Simulation summary

compound, space group, system, expt., functional, remark, result
Ba3Mg6Pt3Ag2Au, Fmm2, -1.5% biaxial strain in the (010) plane, -, HSE12s, "doubtful: the average over energy may be far from the value at the Fermi level itself, and can even change the other way", N(E) within ~0.4 eV of E_F 0.385 states/eV per atom
HfSn2Te6, -, sheet, -, DFT-r2SCAN, doubtful, N(E) within ~0.2 eV of E_F 0.326 states/eV per atom
BaSr2AlO4F, I4/mcm, -, -, SevenNet-l3i5 (machine-learned potential), -, volume per atom 15.3 Å³ per atom
In2CO, "R-3m, No. 166", -0.8% biaxial strain in the (0001) plane, -, DFT-r2SCAN, -, N(E) within ~0.2 eV of E_F 0.100 states/eV per atom; strain energy 1.780 meV/atom; mean biaxial stress (tension positive) -2.243 GPa
Mg2LiAlTe4, "I-42m, No. 121", -, -, rSCAN, -, directionally averaged hole effective mass (harmonic mean) 0.565 m_e
Cd3ZnS2Te2, P3m1, -, -, Stillinger-Weber (force field), -, softest optical mode frequency at q = 0 (negative if unstable) 44.00 1/cm
CaPdCl4, "I4/mcm, No. 140", -, -, PBEsol+DMFT, -, calculated energy gap 0.88 eV
FeCo3Pd, "P-1, No. 2", P-1 order with 62% unlike pairs, -, MACE-MPA-0 (machine-learned potential), -, volume per atom 12.2 Å³ per atom
SnCd2HgS4, I-42m, -, -, DFT-r2SCAN, -, median ħω of optical transitions 4.806 eV
Pb2GeBeTe4, Cmmm, -, -, DFT-PBEsol, -, calculated energy gap 0.00 eV
CuInSeS, "Cc, No. 9", -, "CuInSeS (alloy, I-42d): band gap = 1.2 eV", HISS, -, calculated energy gap 1.47 eV
Sr2Ni6Sn, "C2/m, No. 12", -1% uniaxial strain along [100], -, r2SCAN+SOC, -, calculated energy gap 0.00 eV